First-principles data

Calculations on wurtzite BeSe (space group P63mc) with PBEsol yield a density of 4.320 g/cm³, a mean distance to the nearest neighbour of 2.220 Å, a lattice constant a of 3.618 Å, a lattice constant c of 5.968 Å and a mean distance from the Be site to its 4 nearest neighbours of 2.223 Å. Measurements on BeSe (sphalerite, F-43m) find a density of 4.315 g/cm³. With PBE, we obtain for NbW3S8 (space group Pmm2) (-1.2% uniaxial strain along [001]) a density of states within about 0.4 eV of the Fermi level of 0.229 states/eV per atom. Calculations on cubic FePtNi2 (space group Fm-3m, no. 225) with PBE (remark: doubtful: a missing or small moment may come from starting with too little spin, or none) yield a density of states within about 0.2 eV of the Fermi level of 2.349 states/eV per atom and a mean Fermi velocity of 1.761 10⁵ m/s. With PBE, we obtain for tetragonal Ba2Mn3As2O2 (space group I-4m2, no. 119) (-3% uniaxial strain along [110]) a density of states within about 0.2 eV of the Fermi level of 0.394 states/eV per atom and a largest spin moment on one atom of 3.454 μB. Calculations on AgCu2Sn (space group F-43m) (on the lattice of AgCu2Ga) with PBEsol yield a mean distance to the nearest neighbour of 2.602 Å and a mean distance from the Sn site to its 8 nearest neighbours of 2.602 Å. Calculations on hexagonal Pd4GeSi (space group P-6, no. 174) (-2.25% biaxial strain in the (0001) plane) with r2SCAN yield a volume of 14.4 Å³ per atom. Calculations on monoclinic Sr3Ru2S7 (space group C2/m, no. 12) (at 1 GPa) with PET-OMat-S (machine-learned potential) yield a volume of 21.6 Å³ per atom. With GW (G₀W₀@PBE), we obtain for hexagonal InGaO3 (space group P63/mmc) a calculated band gap of 2.92 eV. Measurements on InGaO3 (β-Ga2O3 type, C2/m) find a band gap of 3.3 eV (approximate). With PBEsol, we obtain for bcc Fe (space group Im-3m) an elastic constant C12 of 183.3 GPa, an elastic constant C44 of 126.0 GPa, a largest spin moment on one atom of 2.130 μB, a Poisson's ratio (Hill average) of 0.310, a longitudinal speed of sound in a polycrystal of 6.543 km/s and a transverse speed of sound in a polycrystal of 3.435 km/s. Measurements on it find a C12 of 141 GPa (α, single crystal), a C44 of 112 GPa (bcc, extrapolated to 0 K), an ordered moment of 2.18 μB (for Fe, net of 3d and 4s parts, neutron diffraction), a Poisson's ratio of 0.3 (298 K), a longitudinal speed of sound of 5800 m/s, or 5.8 km/s (bcc) and a transverse speed of sound of 3.24 km/s (polycrystal, 295 K). With PBEsol, we obtain for tetragonal NaMgAs (space group P4/nmm, no. 129) (at 0.5 GPa) a lowest optical phonon at the zone centre (negative if imaginary) of 89.78 cm⁻¹. Calculations on Al4P3N (space group P-43m) with PBE (remark: doubtful) yield a mean electronic relative permittivity of 8.539 and a long-wavelength refractive index (mean over directions) of 2.922. Calculations on Sc2TaNbO8 (space group I-4) with PBEsol yield a mean electron mass of 2.43 electron masses. With PET-MAD-S 1.6 (machine-learned potential), we obtain for Si3GeSn2 (space group P3m1) a volume of 25.3 Å³ per atom. Calculations on rhombohedral Ba3W2O9 (space group R-3c, no. 167) with LDA yield an energy of formation of -3.01 eV per atom. Calculations on hexagonal mercury oxide with PBE+D3(BJ) (remark: doubtful) yield a mean distance to the nearest neighbour of 2.044 Å. Calculations on a freestanding sheet of Pb3GeSSe2Te (+0.75% uniaxial strain along a shortest lattice vector) with PBE yield a hole mass (harmonic mean over directions) of 0.264 m_e, an energy relative to the unstrained cell of 0.247 meV/atom and a uniaxial stress, positive in tension of 0.238 N/m. With PBE, we obtain for orthorhombic Ag4CuPdIn2 (space group Pmm2, no. 25) a lowest optical phonon at the zone centre (negative if imaginary) of 46.18 cm⁻¹. With PBEsol, we obtain for orthorhombic ScTi3C4 (space group Cmmm, no. 65) (+1.5% biaxial strain in the (010) plane) a longest distance from Sc to its first shell of neighbours of 2.270 Å and a strain normal to the (010) plane of -0.666 %. With PBEsol, we obtain for cubic KBaHfNbO6 (space group F-43m, no. 216) an energy of formation of -3.09 eV per atom. With SevenNet-0 (machine-learned potential), we obtain for a sheet of VSe2 (+2% biaxial strain in its plane) a lowest optical phonon at the zone centre (negative if imaginary) of 109.2 cm⁻¹. Calculations on tetragonal Pd8In2Se (space group P4/mmm, no. 123) with LAK yield a density of states within about 0.4 eV of the Fermi level of 0.302 states/eV per atom. Calculations on PbGeO2 (space group P4/nmm) with rev-vdW-DF2 yield an energy of formation of -1.19 eV per atom. Calculations on orthorhombic chromium niobate (space group Cmmm, no. 65) (+2.25% uniaxial strain along [010], other dimensions held) with r2SCAN yield a net moment of 0.50 μB per atom. With PBEsol, we obtain for tetragonal potassium aluminum tetrafluoride (space group I-4m2, no. 119) a mean electron mass of 0.58 electron masses. Calculations on tetragonal BaFCl (space group P4/nmm, no. 129) (-1.5% biaxial strain in the (100) plane, other dimensions held) with AM05 yield a mean electron mass of 0.59 electron masses. Calculations on hexagonal Ta2AsP (space group P-6m2, no. 187) (+3% uniaxial strain along [11-20], other dimensions held) with PBEsol (remark: without LO-TO splitting) yield a top optical phonon of 363 cm⁻¹. With PBE+D3(BJ), we obtain for hexagonal zinc telluride (space group P6_3mc, no. 186) a calculated band gap of 1.32 eV. Measurements on ZnTe (P63mc) find a band gap of 2.3 eV (nanostructure, micro-photoluminescence of single nanowires at room temperature). Calculations on trigonal Ga2AlP3 (space group P3m1, no. 156) (-1% uniaxial strain along [0001]) with PBEsol yield a calculated band gap of 1.38 eV. Calculations on orthorhombic NaTiSSe (space group Pmm2, no. 25) with SevenNet-0 (machine-learned potential) yield an energy of formation of -1.12 eV per atom. Calculations on orthorhombic In6P5As (space group C222, no. 21) (-2.4% biaxial strain in the (001) plane) with GFN1-xTB (tight binding) yield a volume of 26.3 Å³ per atom. With PET-MAD-S 1.6 (machine-learned potential), we obtain for tetragonal Ba2TiSnO6 (space group P4mm, no. 99) a volume of 13.6 Å³ per atom. Calculations on Mo2AlC MAX phase (space group P6_3/mmc, no. 194) with MACE-MPA-0 (machine-learned potential) yield an energy of formation of -0.19 eV per atom.